DFT results

We ran PBEsol on Si₃GeSn₂ (space group Imm2, #44) and found that its length of lattice vector a is 4.115 Å, its b lattice parameter is 4.130 Å, its lattice parameter c is 17.57 Å, its crystallographic density Dx is 4.385 g/cm^3 and its mean nearest-neighbour distance is 2.496 Å.

When LaB6 (space group Pm-3m) (on the lattice of CaB6) is calculated with PBE, the lowest zone-centre optic mode frequency (negative when imaginary) is 182.8 cm-1.

When K₂ClBr (space group Cm, #8) is calculated with HSE06@PBE, the theoretical band gap is 5.8 eV.

When Zn₂CdSe₃ (space group P3m1, #156) is calculated with PBE, the theoretical band gap is 0.7 eV.

When YbCa (space group Pmmn, #59) is calculated with PBEsol, the G_VRH is 8.14 GPa and the aggregate Young's modulus Y (VRH) is 21.00 GPa.

In experiments on unstrained Cs2O (R-3m), the band gap is 2.0 eV. We ran HSE06@PBE on anti-CdCl2-type cesium oxide (biaxially strained by -2.25% in the (0001) plane) and found that its theoretical band gap is 2.4 eV.

When Ni₂HfSi₂ (space group I4/mmm, #139) (biaxially strained by -2.4% in the (001) plane) is calculated with PBE, the V/N is 13 Å³/atom.

When AlIn₂As₃ (space group I4̄m2, #119) is calculated with r2SCAN (remark: without LO-TO splitting), the highest-frequency Γ mode without LO–TO splitting is 350 cm-1.

When Sc2O3 (Ia-3) is measured, the optical gap is 5.65 eV (polycrystal, Tauc analysis of the UV absorption edge). We ran HSE06 on scandium oxide (space group Pna2₁, #33) and found that its theoretical Eg (direct) is 6.038 eV.

When InScN₂ (space group R3̄m, #166) (uniaxially strained by +3% along [0001], zero transverse strain) is calculated with PBE, the lowest zone-centre optic mode frequency (negative when imaginary) is 105.3 cm-1, the mean clamped-ion dielectric constant is 9.533 and the direction-averaged n(0) is 3.087.

We ran PBEsol on SnCe₂O₆ (space group P3̄m1, #164) and found that its low-frequency dielectric constant is 27.

When rhombohedral perovskite AlBiO₃ is calculated with PBE+D3(BJ) (remark: without LO-TO splitting), the highest-frequency Γ mode without LO–TO splitting is 720 cm-1.

When AlCuCoTi (space group Pmm2, #25) is calculated with r2SCAN, the length of lattice vector a is 2.655 Å, the b lattice parameter is 3.860 Å, the lattice parameter c is 5.060 Å, the crystallographic density Dx is 6.320 g/cm^3 and the mean nearest-neighbour distance is 2.406 Å.

When NiCo₃Si₈ (space group C2/m, #12) (biaxially strained by -1.5% in the (100) plane) is calculated with PBEsol, the theoretical band gap is 0.0 eV.

We ran r2SCAN+rVV10 on Ca2SnGeF8 (space group P4mm) (at 1 GPa) and found that its V/N is 13 Å³/atom.

When Al₂Ga (space group P3̄m1, #164) (biaxially strained by -1.2% in the (0001) plane) is calculated with r2SCAN, the average DOS within approximately ±0.2 eV of the Fermi level is 0.358 states/eV per atom, the avg. Fermi velocity vF is 14.02 10⁵ m/s and the strain energy per atom is 3.304 meV atom⁻¹.

Experiment gives RuAl (Pm-3m) a bulk modulus of 208 GPa (polycrystal, experimental column of Table 8). We ran RPBE on B2 ruthenium aluminide and found that its bulk modulus B is 196 GPa.

When CdZnSi2O6 (space group R3) (+1.5% biaxial strain in the (0001) plane) is calculated with PBE+D3(BJ) (remark: doubtful), the reciprocal of the direction-averaged inverse hole effective mass is 2.216 m0.

We ran PBE on ScIn3N4 (space group Pm-3m) and found that its V/N is 13 Å³/atom.

We ran LDA on CaCu5-type LaNi5 (space group P6/mmm) and found that its average DOS within approximately ±0.2 eV of the Fermi level is 1.274 states/eV per atom and its largest on-site spin moment is 0.001 Bohr magnetons.

Measurements on AgBiSe2 (P-3m1) find a formation enthalpy of -94.1 kJ/mol, or -0.244 eV/atom (298 K, EMF). We ran PET-OMat-S (machine-learned potential) on silver bismuth selenide (space group P4/mmm, #123) and found that its enthalpy of formation is -0.2 eV/atom.

When Ga₂TeSe (space group P6̄m2, #187) is calculated with PBE+D3(BJ), the V/N is 27 Å³/atom.

We ran r2SCAN on HfTi3Si2Ge2 (space group Pm) (-3.6% uniaxial strain along [100]) and found that its V/N is 16 Å³/atom.

When PbSn₂Nd (space group P4/mmm, #123) is calculated with PET-OMat-S (machine-learned potential), the bulk modulus B is 50 GPa.

As measured, NiFe (P4/mmm) has a volume of 11.49 Å³/atom (diffraction). We ran PET-OMat-S (machine-learned potential) on L10 NiFe (space group P4/mmm, #123) and found that its V/N is 11 Å³/atom.

We ran PBEsol on a two-dimensional crystal of BiAsTa₂O₄S₄ (with the lattice vectors of BiPTa₂O₄S₄) (remark: doubtful) and found that its ionization potential (IP) is 6.2 eV.

We ran PBEsol on orthorhombic palladium monosilicide (biaxially strained by +1.5% in the (010) plane) and found that its maximum first-shell Pd–neighbour separation r_max is 2.908 Å and its lattice strain perpendicular to the (010) planes is -2.590 %.

Experiment gives Au2Na (Fd-3m) a volume of 20.16 Å³/atom (diffraction). When Au2Na (space group Fd-3m) is calculated with PET-MAD-S 1.6 (machine-learned potential), the V/N is 20 Å³/atom.

Experiment gives ZnSe (P63mc) a band gap of 2.8 eV (wurtzite). We ran HSE03 on wurtzite zinc selenide and found that its theoretical band gap is 2.3 eV.

When cesium antimonide (space group Fm3̄m, #225) (at a pressure of 2 GPa) is calculated with MACE-MPA-0+D3(BJ) (machine-learned potential), the V/N is 40 Å³/atom.

When InSc₄N₅ (space group C2/m, #12) (-1.6% axial strain in the [001] direction) is calculated with PBEsol, the maximum first-shell In–neighbour separation r_max is 2.311 Å and the strain averaged over the two transverse directions is 0.338 %.

We ran LDA on MoW₃Se₄Te₄ (space group Pm, #6) (remark: doubtful: it includes the strain energy of another functional's geometry) and found that its enthalpy of formation is -0.3 eV/atom.